Calculated properties

With LDA, we obtain for WC in P63mc a cell volume per atom of 12 Å³ per atom. As measured, WC (P-6m2) has a volume of 10.32 Å³/atom (diffraction).